GGA-PBEsol run on WZ indium(III) phosphide (remark: doubtful) finished: mean electronic relative permittivity = 11.39, long-wavelength refractive index (mean over directions) = 3.375; vs expt.: InP (F-43m): refractive index = 3.37; InP (cubic, F-43m): electronic permittivity = 9.61
HSE06@PBE run on SrAs2O6 [P-31m, No. 162] finished: theoretical smallest direct gap = 5.603 eV
r²SCAN run on TiWAlC (titanium tungsten aluminum carbide) [P63mc, No. 186] finished: volume = 13.3 Å³ per atom
GGA-PBEsol run on InAlN2 (indium aluminum nitride) [P3m1, No. 156], +1.6% biaxial strain in the (0001) plane finished: transverse speed of sound in a polycrystal = 3.739 km/s, elastic Debye temperature = 525.0 K
r²SCAN0 run on alpha-rhombohedral boron, -2% biaxial strain in the (0001) plane finished: theoretical band gap = 2.29 eV; vs expt.: unstrained B (phase not stated): band gap = 1.5 eV (300 K)
PET-OMat-S (machine-learned potential) run on Ti2NbC2N [I4mm, No. 107] finished: shear modulus (Hill average) = 166.2 GPa, Young's modulus (Hill average) = 412.8 GPa, elastic constant C11 = 490.8 GPa, elastic constant C12 = 184.6 GPa, elastic constant C13 = 131.9 GPa, elastic constant C33 = 519.3 GPa
r²SCAN0 run on 2H-tin(IV) sulfide, +1% biaxial strain in the (0001) plane finished: theoretical smallest direct gap = 3.265 eV; vs expt.: unstrained SnS2 (CdI2 type, P-3m1): smallest direct gap = 2.88 eV (single crystal, forbidden direct transitions, optical absorption)
PET-OMat-S (machine-learned potential) run on SrGaSiH [P3m1, No. 156], +2.4% biaxial strain in the (0001) plane finished: volume = 19.6 Å³ per atom; vs expt.: unstrained SrGaSiH (P3m1): volume = 19.00 Å³/atom (diffraction)
GGA-PBE run on ZrTaAl2 intermetallic [P4/mmm, No. 123] finished: density of states within about 0.2 eV of the Fermi level = 0.571 states/eV per atom
PET-OMat-S (machine-learned potential) run on Nowotny–Juza lithium zinc phosphide finished: volume = 15.8 Å³ per atom; vs expt.: volume = 16.08 Å³/atom (diffraction)
AM05 run on WC-type niobium mononitride, at 4.5 GPa finished: theoretical band gap = 0.00 eV; vs expt.: NbN (Fm-3m) at ambient pressure: band gap = 0 eV (a metal, no gap)
LDA run on rock-salt lithium chloride [Fm-3m, No. 225], +3.6% biaxial strain in the (001) plane finished: electron effective mass = 0.46 electron masses
PET-OMAD-S (machine-learned potential) run on calcite-type cadmium carbonate, at 3 GPa finished: volume = 11.1 Å³ per atom; vs expt.: CdCO3 (R-3c) at ambient pressure: volume = 11.39 Å³/atom (diffraction)
GGA-PBEsol run on indium [I4/mmm, No. 139], +2.4% uniaxial strain along [100], other dimensions held finished: electron-phonon coupling constant λ = 1.053, electrons' mean free path at 300 K = 8.196 nm; vs expt.: unstrained In (I4/mmm): electron–phonon coupling constant = 0.805 (tunnelling)
r²SCAN run on hcp Y [P63/mmc], +1.5% biaxial strain in the (0001) plane finished: lowest optical phonon at the zone centre (negative if imaginary) = 89.19 cm⁻¹, resistivity from phonons at 300 K (in the basal plane) = 82.49 μΩ cm, resistivity from phonons at 300 K (along c) = 32.15 μΩ cm, electron-phonon coupling constant λ = 0.632, electrons' mean free path at 300 K = 2.233 nm; vs expt.: unstrained Y (P63/mmc): resistivity = 72.5 μΩ cm (single crystal, in the basal plane, 298 K); unstrained Y (α, P63/mmc): electron–phonon coupling constant = 0.3; unstrained Y (α, hcp, P63/mmc): resistivity = 35 μΩ cm (along c, 298 K)
GGA-PBEsol run on LaYO3 [P3m1], at 3 GPa finished: volume = 14.3 Å³ per atom
GGA-PBE run on Ca3MgO4 [Pm-3m] finished: volume = 13.2 Å³ per atom
GGA-PBEsol run on Nb3Ru2Al [P4/mmm] finished: elastic constant C33 = 247.8 GPa, elastic constant C44 = 81.37 GPa, Drude plasma energy (mean over directions) = 4.357 eV, Drude plasma energy (in the basal plane) = 5.013 eV, Drude plasma energy (along c) = 2.590 eV, resistivity times mean free path, ρλ (mean over directions) = 10.61 10⁻¹⁶ Ω m²
r²SCAN run on hcp Ag [P63/mmc] (remark: without LO-TO splitting) finished: highest zone-center phonon = 166 cm⁻¹
r²SCAN run on TaRuRhCu intermetallic [P4mm, No. 99], on the lattice of TaRuRhAl finished: density of states within about 0.2 eV of the Fermi level = 0.432 states/eV per atom, mean Fermi velocity = 4.380 10⁵ m/s, Drude plasma energy (mean over directions) = 4.186 eV, Drude plasma energy (in the basal plane) = 4.531 eV, Drude plasma energy (along c) = 3.391 eV, resistivity times mean free path, ρλ (mean over directions) = 15.17 10⁻¹⁶ Ω m²
MACE-MPA-0 (machine-learned potential) run on TiWN (titanium tungsten nitride) [P3m1, No. 156] (remark: without LO-TO splitting) finished: highest zone-center phonon = 370 cm⁻¹
LAK run on zinc-blende gallium antimonide, -1% uniaxial strain along [001] finished: volume = 30.5 Å³ per atom
r²SCAN run on α-germanium monotelluride [R3m, No. 160], -1% biaxial strain in the (0001) plane finished: theoretical band gap = 0.51 eV; vs expt.: unstrained GeTe (R3m): optical gap = 0.5 eV
WC run on α-Ti [P63/mmc], -1.6% biaxial strain in the (0001) plane finished: theoretical band gap = 0.00 eV; vs expt.: unstrained Ti (P63/mmc): band gap = 0 eV (a metal, no gap)
GGA-PBE run on cubic antiperovskite K3BrO, on the lattice of K3AuO finished: hole mass (harmonic mean over directions) = 1.293 m_e
GGA-PBEsol run on Ba2Mg4Bi3As (barium magnesium bismuth arsenide) [Cm, No. 8] finished: electron effective mass = 0.06 electron masses
RPBE run on perovskite KTO finished: theoretical smallest direct gap = 2.920 eV; vs expt.: smallest direct gap = 4.15 eV (295 K, spectroscopic ellipsometry)
GFN1-xTB (tight binding) run on zinc-blende GaAs [F-43m], +1.5% biaxial strain in the (001) plane finished: volume = 24.4 Å³ per atom; vs expt.: unstrained GaAs (F-43m): volume = 22.59 Å³/atom (diffraction)
LDA run on halite (table salt), +1.5% biaxial strain in the (001) plane finished: lowest optical phonon at the zone centre (negative if imaginary) = 173.0 cm⁻¹
GGA-PBEsol run on wurtzite zinc sulphide [P63mc, No. 186], -2% biaxial strain in the (0001) plane finished: volume = 18.7 Å³ per atom; vs expt.: unstrained ZnS (P63mc): volume = 19.81 Å³/atom (diffraction)
PET-OMAD-S (machine-learned potential) run on hexagonal LiO [P63/mmc] finished: shear modulus (Hill average) = 54.30 GPa, Young's modulus (Hill average) = 132.0 GPa, elastic constant C11 = 171.8 GPa, elastic constant C12 = 61.00 GPa, elastic constant C13 = 8.90 GPa, elastic constant C33 = 195.2 GPa
PET-MAD-S 1.6 (machine-learned potential) run on ZrNbCN [P3m1, No. 156] finished: volume = 11.7 Å³ per atom